Calculated properties

Compound, Space group, Case, Method, Remark, Cell volume per atom [Å³/atom], measured
monoclinic In₅NP₃As, #9, Cc order with 42% unlike pairs, PBE+D3(BJ), -, 24, -
orthorhombic ordered W₀.₂₅Mo₀.₇₅N, #44, -3.6% uniaxial strain along [001], LDA, -, 10, -
hexagonal CrNbS₄, #187, at 6 GPa, rVV10, doubtful, 17, -
B2 PdAl, -, -, rSCAN, -, 14, -
PrIrCoP2, P3221, -, PBE, -, 17, -
tetragonal Li₂SrSnS₄, #121, at 2 GPa, optB88-vdW, -, 22, "Li2SrSnS4 (I-42m) at ambient pressure: volume = 21.94 Å³/atom (296 K, diffraction)"
trigonal ordered Mg₀.₅Zn₀.₅Te, #156, -, PBEsol, -, 31, -
cubic Cs₂MoNaF₆, #225, -, r2SCAN, -, 17, -
monoclinic Pd₄AuAgSn₄, #6, -, SevenNet-l3i5 (machine-learned potential), -, 20, -
Sn4GeSi3, Pmm2, -1.2% biaxial strain in the (010) plane, PET-OMat-S (machine-learned potential), -, 28, -
trigonal InGa₃TeSe₃, #156, -, LDA, -, 26, -
monoclinic ordered MnSe₀.₅Te₀.₅, #8, -, PET-OMat-S (machine-learned potential), doubtful, 29, -
TaNbCN, P4/mmm, -, PBE, -, 11, -
L12 Pd₃Au, -, -2% biaxial strain in the (110) plane, EAM (force field), -, 15, -
cubic rubidium aluminate (RbAlO₂), #227, +1.6% biaxial strain in the (001) plane, PBEsol, -, 16, unstrained RbAlO2 (Fd-3m): volume = 15.47 Å³/atom (diffraction)
Fe14CoNi, Cmmm, -1% biaxial strain in the (001) plane, PBEsol, -, 11, -
ZnS, P63mc, started as P63mc (form 1), MACE-MPA-0 (machine-learned potential), -, 20, "volume = 19.78 Å³/atom (16-layer polytype, diffraction)"
4H diamond (carbon), #194, -, GFN1-xTB (tight binding), -, 6, "C (Fd-3m): volume = 5.67 Å³/atom (323 K, diffraction)"
tetragonal ZrVN₂, #123, -, MS2, doubtful, 11, -
trigonal Al₃B₅N₈, #156, at 3 GPa, PBE+D3(BJ), -, 9, -
monoclinic BeHg₂Zn₂O₅, #12, -, PBE, -, 13, -
orthorhombic silver selenide (Ag₂Se), #63, started as Cmcm, SevenNet-0 (machine-learned potential), -, 24, "Ag2Se (P212121): volume = 19.86 Å³/atom (290 K, diffraction)"
monoclinic titanium orthosilicate (TiSiO₄), #3, -, PBEsol, -, 16, -
trigonal NiRhAl₃, #156, -, PBEsol, -, 14, -